FeO in Pnma, double counting: following, kelvin: 600 | PBEsol+DMFT at 600 K, paramagnetic | DMFT-calculated electronic gap of the paramagnet: 1.7 eV | max. long-lived local moment m_z (DMFT, PM phase): 3.8 μ_B | largest equal-time local moment ⟨m_z²⟩^(1/2) from dynamical mean-field theory (DMFT): 3.86 μ_B
YFe₆Al₆ in Immm, double counting: fixed, kelvin: 600 | PBEsol+DMFT at 600 K with a fixed double counting, paramagnetic | DMFT-calculated electronic gap of the paramagnet: 0.0 eV | max. long-lived local moment m_z (DMFT, PM phase): 1.5 μ_B | largest equal-time local moment ⟨m_z²⟩^(1/2) from dynamical mean-field theory (DMFT): 2.19 μ_B
Sc₂Fe₃Co in R3̄m, double counting: fixed, kelvin: 600 | PBEsol+DMFT at 600 K with a fixed double counting, paramagnetic | DMFT-calculated electronic gap of the paramagnet: 0.0 eV | DFT+DMFT mass enhancement factor: 2.3 | γ per formula unit (DMFT): 60.5 mJ/(mol K²) | max. long-lived local moment m_z (DMFT, PM phase): 1.1 μ_B | largest equal-time local moment ⟨m_z²⟩^(1/2) from dynamical mean-field theory (DMFT): 2.09 μ_B
NbMnSi in P6̄2m, double counting: fixed, kelvin: 600 | PBEsol+DMFT at 600 K with a fixed double counting, paramagnetic | DMFT-calculated electronic gap of the paramagnet: 0.0 eV | DFT+DMFT mass enhancement factor: 3.1 | γ per formula unit (DMFT): 25.4 mJ/(mol K²) | max. long-lived local moment m_z (DMFT, PM phase): 1.6 μ_B | largest equal-time local moment ⟨m_z²⟩^(1/2) from dynamical mean-field theory (DMFT): 2.46 μ_B
LiCuO₂ in R3̄m, double counting: following, kelvin: 600 | PBEsol+DMFT at 600 K, paramagnetic | DMFT-calculated electronic gap of the paramagnet: 2.3 eV | max. long-lived local moment m_z (DMFT, PM phase): 1.6 μ_B | largest equal-time local moment ⟨m_z²⟩^(1/2) from dynamical mean-field theory (DMFT): 1.68 μ_B
VTeS in C2/m, j: 0.32, double counting: fixed, kelvin: 600 | PBEsol+DMFT at 600 K with J = 0.32 eV and a fixed double counting, paramagnetic | DMFT-calculated electronic gap of the paramagnet: 0.0 eV | DFT+DMFT mass enhancement factor: 1.5 | γ per formula unit (DMFT): 9.8 mJ/(mol K²) | max. long-lived local moment m_z (DMFT, PM phase): 0.4 μ_B | largest equal-time local moment ⟨m_z²⟩^(1/2) from dynamical mean-field theory (DMFT): 1.76 μ_B
α-Sr2CrO4 in I4/mmm, double counting: following, kelvin: 600 | PBEsol+DMFT at 600 K, paramagnetic | DMFT-calculated electronic gap of the paramagnet: 0.0 eV | DFT+DMFT mass enhancement factor: 4.0 | γ per formula unit (DMFT): 103.7 mJ/(mol K²) | max. long-lived local moment m_z (DMFT, PM phase): 1.9 μ_B | largest equal-time local moment ⟨m_z²⟩^(1/2) from dynamical mean-field theory (DMFT): 2.32 μ_B; vs lab value: Sr2CrO4 (I4/mmm): band gap = 0.3 eV (film, in-plane optical conductivity)
Mn₃Zn₂ in I4/mmm, double counting: fixed, kelvin: 600 | PBEsol+DMFT at 600 K with a fixed double counting, paramagnetic | DMFT-calculated electronic gap of the paramagnet: 0.0 eV | max. long-lived local moment m_z (DMFT, PM phase): 3.3 μ_B | largest equal-time local moment ⟨m_z²⟩^(1/2) from dynamical mean-field theory (DMFT): 3.46 μ_B